First-principles data

## Th₃NbIn₂Sn₃ (space group Cmcm)
r2SCAN results
theoretical electronic band gap: 0.00 eV

## α-Sr2CrO4 (space group I4/mmm)
r2SCANh results
Eg (r2SCANh): 1.67 eV
minimum direct gap minus fundamental gap from r2SCANh: 0.02 eV
measured: Sr2CrO4 (I4/mmm): band gap 0.3 eV (film, in-plane optical conductivity)

## FeCrO₃F₃ (space group C2/m)
PBE results
maximum local magnetic moment: 3.71 Bohr magnetons
magnetisation μ0M: 0.00 T
energy of the lowest non-ferromagnetic order relative to the ferromagnetic state: -246 meV per magnetic atom

## Sr3UO6 (space group P21/c)
PBE results
average volume per atom: 16.5 Å^3/atom
measured: volume 16.09 Å³/atom (diffraction)

## CsPbAs (space group Pmn21)
r2SCAN+rVV10 results
magnetic moment: 0.00 μ_B/atom

## KAgO (space group I4/mmm)
HSE06 results
heat of formation: -0.77 eV per atom

## strontium oxide (space group P6₃/mmc)
HSE06 results
theoretical electronic band gap: 4.00 eV
measured: SrO (phase not stated): band gap 5.7 eV (indirect, approximate)

## Mn₂TiRuO₆ (space group P1)
r2SCAN+U results
magnetic moment: 0.80 μ_B/atom

## SrZnCl₄ (space group I4₁/a)
r2SCAN+rVV10 results
theoretical electronic band gap: 5.21 eV

## NbAuAl (space group Cmcm)
r2SCAN results
average volume per atom: 16.4 Å^3/atom

## ScMnBi₂ (space group Pnnm)
r2SCAN results
theoretical density: 8.14 g/cc
energy relative to competing phases: 54 meV per atom
E_coh per atom: 3.35 eV per atom
density of states at the Fermi energy: 0.29 per eV per atom

## Be₂VF₆ (space group P1̄)
r2SCAN+U results
magnetic moment: 0.00 μ_B/atom

## TlSb₄F₁₃ (space group I4̄)
r2SCAN+rVV10 results
heat of formation: -2.48 eV per atom

## CaRuRh₂Si₂ (space group Imma)
r2SCAN results
theoretical density: 7.00 g/cc
E_coh per atom: 5.60 eV per atom
density of states at the Fermi energy: 0.36 per eV per atom

## KTlS₂ (space group I4/mcm)
HSE06 results
average volume per atom: 26.8 Å^3/atom

## EuBe3Al2O7 (space group Cm)
r2SCAN results
remark: the magnetic order is undecided
maximum local magnetic moment: 6.78 Bohr magnetons
magnetisation μ0M: 0.67 T
energy of the lowest non-ferromagnetic order relative to the ferromagnetic state: 0.0 meV per magnetic atom

## RbKTe₂ (space group P6̄2m)
HSE06 results
theoretical electronic band gap: 1.21 eV

## Pb3WO6 (space group R3)
HSE06 results
theoretical electronic band gap: 3.05 eV

## CuSiB₆ (space group Aea2)
HSEsol results
magnetic moment: 0.00 μ_B/atom

## CaSn₂F₆ (space group Pmn2₁)
PBE results
theoretical density: 2.86 g/cc
energy relative to competing phases: 26 meV per atom
E_coh per atom: 4.48 eV per atom

## Ca₂CrVO₆ (space group P2₁)
r2SCAN+U results
heat of formation: -2.86 eV per atom

## Cs₂CuSb (space group P4₂/m)
r2SCAN results
theoretical density: 4.53 g/cc
energy relative to competing phases: 46 meV per atom
E_coh per atom: 2.34 eV per atom

## Li₃Lu₃SnGe₂ (space group P6̄2m)
r2SCAN results
magnetic moment: 0.00 μ_B/atom

## YZnTl (space group P6₃mc)
PBE results
heat of formation: -0.37 eV per atom